DFT (PBE) gives AgCuCoSn (space group Pmm2) (+3% shear strain between [010] and [100]) a density of states within about 0.2 eV of the Fermi level of 0.471 states/eV per atom.

DFT (PBE) gives HfW2VN2 (space group P4mm, #99) (at 6 GPa) a density of states within about 0.2 eV of the Fermi level of 0.399 states/eV per atom.

DFT-LDA gives Co (space group Fm-3m) (+0.5% uniaxial strain along [111]) a density of states within about 0.2 eV of the Fermi level of 1.285 states/eV per atom, a mean Fermi velocity of 3.421 10⁵ m/s, a spin polarisation near the Fermi level of -49.66 %, a largest spin moment on one atom of 1.491 μB, an energy relative to the unstrained cell of 0.400 meV/atom and a uniaxial stress, positive in tension of 2.348 GPa. In the lab, Co (cubic close-packed (fcc), nanocrystalline, Fm-3m) shows an ordered moment of 1.8 μB (film, 21.6 nm, for Co, 300 K, SQUID magnetometry).

PBE+D3(BJ) predicts that NbMoS4 (space group P-6m2) (+1.5% biaxial strain in the (0001) plane) has a density of states within about 0.2 eV of the Fermi level of 0.449 states/eV per atom, an energy relative to the unstrained cell of 6.648 meV/atom and a mean in-plane stress, positive in tension of 3.729 GPa.

DFT (PBE) predicts that Cd3MnAs2I2 (space group P3m1, #156) (+2% uniaxial strain along [1-100], other dimensions held) (remark: doubtful) has a density of states within about 0.2 eV of the Fermi level of 0.056 states/eV per atom and a spin polarisation near the Fermi level of -30.58 %.

SCAN gives CuRuRhNiAl4 (space group Pmm2, #25) (+2.25% shear strain between [100] and [010]) a density of states within about 0.2 eV of the Fermi level of 0.423 states/eV per atom.

LAK gives Cd4SnSeTe4 (space group P4mm, #99) (remark: doubtful: the cell's symmetry or starting geometry may have kept it from a lower structure) a density of states within about 0.2 eV of the Fermi level of 0.550 states/eV per atom.

WC predicts that Ni2CoPtAl4 (space group P4/mmm) (on the lattice of Ru2CoPtAl4) has a density of states within about 0.2 eV of the Fermi level of 0.463 states/eV per atom, a spin polarisation near the Fermi level of 4.78 % and a largest spin moment on one atom of 0.443 μB.

rSCAN gives W3Ag (space group R-3m) a density of states within about 0.2 eV of the Fermi level of 0.546 states/eV per atom and a mean Fermi velocity of 5.032 10⁵ m/s.

AM05 predicts that fcc indium metal has a density of states within about 0.2 eV of the Fermi level of 0.485 states/eV per atom and a mean Fermi velocity of 13.68 10⁵ m/s.

DFT (PBE) gives Ni3Ga4 (space group C2/m, #12) (on the lattice of Ni3Al4) a density of states within about 0.2 eV of the Fermi level of 0.495 states/eV per atom.

DFT-LDA predicts that B1 carborundum has a density of states within about 0.2 eV of the Fermi level of 0.165 states/eV per atom and a mean Fermi velocity of 4.996 10⁵ m/s.

revPBE gives cubic niobium(III) nitride (at 10 GPa) a density of states within about 0.2 eV of the Fermi level of 0.482 states/eV per atom and a mean Fermi velocity of 8.365 10⁵ m/s.

DFT-LDA gives TaAsCl (space group R3m, #160) a density of states within about 0.2 eV of the Fermi level of 0.547 states/eV per atom and a mean Fermi velocity of 3.592 10⁵ m/s.

r2SCAN+rVV10 gives La3Ge7 (space group Cmmm, #65) a density of states within about 0.2 eV of the Fermi level of 0.462 states/eV per atom.

DFT-LDA gives CoAgB2 (space group Amm2, #38) a density of states within about 0.2 eV of the Fermi level of 0.445 states/eV per atom and a mean Fermi velocity of 2.789 10⁵ m/s.

DFT-LDA gives La2FeTiS6 (space group Fm-3m, #225) (remark: doubtful) a density of states within about 0.2 eV of the Fermi level of 0.294 states/eV per atom.

optB86b-vdW predicts that ZrV3Si4 (space group Pm) has a density of states within about 0.2 eV of the Fermi level of 0.803 states/eV per atom.

DFT-LDA predicts that Cd2Bi (space group P6/mmm, #191) (on the lattice of In2Bi) (remark: doubtful) has a density of states within about 0.2 eV of the Fermi level of 0.582 states/eV per atom.

DFT (PBE) predicts that γ-TiAl (space group P4/mmm) has a density of states within about 0.2 eV of the Fermi level of 0.902 states/eV per atom and a mean Fermi velocity of 3.699 10⁵ m/s.

PBE+D3(BJ) predicts that ZrSnTe4 (space group P-3m1, #164) has a density of states within about 0.2 eV of the Fermi level of 0.362 states/eV per atom, a shear modulus (Hill average) of 14.11 GPa, a Young's modulus (Hill average) of 37.10 GPa, an elastic constant C11 of 72.04 GPa, an elastic constant C12 of 21.82 GPa and an elastic constant C13 of 18.62 GPa.

optB88-vdW gives Ge3Sn (space group P2_1/m, #11) (+1.6% biaxial strain in the (001) plane) a density of states within about 0.2 eV of the Fermi level of 0.136 states/eV per atom.

r2SCAN+rVV10 gives CuSnAl (space group Fmmm, #69) a density of states within about 0.2 eV of the Fermi level of 0.344 states/eV per atom.

DFT (PBE) gives CeCu2Ge2 (space group I4/mmm, #139) (+1.5% biaxial strain in the (001) plane) (remark: doubtful) a density of states within about 0.2 eV of the Fermi level of 1.310 states/eV per atom and a spin polarisation near the Fermi level of 70.72 %.

DFT-LDA gives iron monoantimonide (space group P6_3/mmc, #194) a density of states within about 0.2 eV of the Fermi level of 1.053 states/eV per atom, a mean Fermi velocity of 2.759 10⁵ m/s, a spin polarisation near the Fermi level of -46.62 % and a largest spin moment on one atom of 1.401 μB.

LAK gives CSi7 (space group Amm2, #38) (+2.4% biaxial strain in the (100) plane, other dimensions held) a density of states within about 0.2 eV of the Fermi level of 0.029 states/eV per atom.

DFT (PBE) predicts that NaGa4 (space group I4/mmm) (-1.2% biaxial strain in the (001) plane) has a density of states within about 0.2 eV of the Fermi level of 0.221 states/eV per atom and a mean in-plane stress, positive in tension of -1.035 GPa.

DFT (PBE) gives a sheet of SrHfSe6 a density of states within about 0.2 eV of the Fermi level of 0.344 states/eV per atom.

r2SCAN meta-GGA gives Pt3Fe2Ni (space group Pmm2) a density of states within about 0.2 eV of the Fermi level of 0.588 states/eV per atom, a spin polarisation near the Fermi level of -41.86 % and a largest spin moment on one atom of 3.274 μB.

DFT (PBE) gives KYGa2Sb2 (space group Pmm2, #25) (at 4.5 GPa) a density of states within about 0.2 eV of the Fermi level of 0.335 states/eV per atom.

DFT (PBEsol) predicts that white tin (elemental tin) (-2.4% uniaxial strain along [110]) has a density of states within about 0.2 eV of the Fermi level of 0.467 states/eV per atom, a mean Fermi velocity of 12.97 10⁵ m/s, an energy relative to the unstrained cell of 3.604 meV/atom and a uniaxial stress, positive in tension of -1.863 GPa.

DFT (PBE) predicts that Cu3Pd5 (space group I4/mmm, #139) has a density of states within about 0.2 eV of the Fermi level of 0.816 states/eV per atom.